| Compound | Symmetry | System | Theory | Remark | Result | expt. |
|---|---|---|---|---|---|---|
| yttrium manganese arsenide (Y₆MnAs₂) | P6̄2m, no. 189 | (101̄0)-oriented surface, 20.2 Å thick film | GGA-PBEsol | - | net magnetic moment 0.0 μB/atom | - |
| barium yttrium molybdenum oxide (Ba₂YMoO₆) | Fm3̄m, no. 225 | (110)-oriented surface, 5.9 Å thick film | r²SCAN | - | work function 3.1 eV | - |
| BaCrO4 | I41/a | - | PET-MAD-S 1.6 (machine-learned potential) | - | volume 16 Å³/atom | BaCrO4 (Pnma): volume = 15.38 Å³/atom (diffraction) |
| rubidium yttrium thallium sulfide (RbY₂TlS₄) | P6̄m2, no. 187 | (112̄0)-oriented surface, 8.0 Å thick film | HISS | - | theoretical band gap 3.5 eV | - |
| BaSi2 | Pnma | Mo substituting for Si (site 1 of 3), 1 in 16 | HSE | doubtful | theoretical widest gap near the Fermi level 0.434 eV; theoretical gap between filled and empty levels 0.434 eV; net spin moment of the cell 2 μB | undoped BaSi2 (Pnma): band gap = 1.24 eV (diffuse reflectance) |
| hafnium titanium germanide (Hf₂TiGe₂) | P4/mbm, no. 127 | neutral Hf vacancy (V_{Hf}), 30-atom supercell | r²SCAN | - | mean outward shift of the defect site's first shell of neighbours -0.072 Å; largest shift of a host atom 0.156 Å | - |
| barium strontium platinum oxide (BaSrPtO₃) | C2/m, no. 12 | (100)-oriented surface, 19.4 Å thick film | AM05 | - | ionization energy 1.6 eV | - |
| intermetallic BaSrPdAl | R3m, no. 160 | (112̄0)-oriented surface, 6.6 Å thick film | r2SCAN+D3(BJ) | - | work function 2.6 eV | - |